Simulation summary

compound	space group	theory	remark	formation energy [eV per atom]	observed
epsilon-tantalum nitride	#189	DFT-r2SCAN	-	-1.36	TaN (phase not stated): formation enthalpy -58.2 kcal/mol (298 K)
SnPbW2S8	P1	rVV10	-	-0.40	-
Cd<sub>2</sub>YAsO<sub>6</sub>	#146	DFT (LDA)	-	-2.12	-
ordered Ca<sub>2</sub>Ta<sub>0.5</sub>Nb<sub>0.5</sub>N<sub>3</sub>	#5	DFT-HSE06	-	-1.26	-
YMn2Cu	R3m	RPA@PBEsol	doubtful: it includes the strain energy of another functional's geometry	0.07	-
SrAg2Al3	P6/mmm	SG4	-	-0.28	-
TaWAl<sub>2</sub>	#6	DFT-r2SCAN	-	-0.18	-
NaSbTi2O6	C2/m	DFT-r2SCAN	-	-2.53	-
PtSi<sub>2</sub>	#225	MACE-MPA-0 (machine-learned potential)	-	-0.40	-
ZnAlInTiO<sub>6</sub>	#146	DFT-PBEsol	-	-2.39	-
ordered In<sub>0.25</sub>Ga<sub>0.75</sub>P<sub>0.5</sub>Sb<sub>0.5</sub>	#160	DFT-PBEsol	-	-0.13	-
ordered Ba<sub>2</sub>Al<sub>0.5</sub>Ga<sub>0.5</sub>Te<sub>4</sub>	#6	rev-vdW-DF2	-	-1.21	-
Pb<sub>5</sub>Sn<sub>3</sub>	#160	AM05	-	0.20	-
Mg<sub>3</sub>Pt<sub>3</sub>Ge	#166	AM05	-	-0.55	-
ordered GaAs<sub>0.4</sub>Sb<sub>0.6</sub>	#44	DFT-r2SCAN	-	-0.30	-
Mg<sub>4</sub>PdAu<sub>3</sub>Al<sub>2</sub>	#5	MACE-MPA-0 (machine-learned potential)	-	-0.52	-
Mn3Pd2PtNi6	C2/m	DFT-PBEsol	-	-0.12	-
Ga6P3As2Sb	Pmm2	r2SCAN+D3(BJ)	-	-0.41	-
NiAu<sub>4</sub>Cu	#123	DFT-PBEsol	-	0.00	-
ordered Y<sub>3</sub>MgAl<sub>0.5</sub>In<sub>1.5</sub>	#107	DFT-r2SCAN	-	-0.45	-
Ca<sub>2</sub>IrCdC	#123	vdW-DF-cx	-	-0.35	-
VMnIrNi	#47	r2SCAN+rVV10	doubtful	-0.40	-
CoPt	Pmma	MACE-MPA-0 (machine-learned potential)	-	-0.08	CoPt (P4/mmm): formation enthalpy -25 kJ/mol (thermochemical compilation)
TiMoPd	P4/nmm	vdW-DF3-opt2	doubtful: it includes the strain energy of another functional's geometry	-0.43	-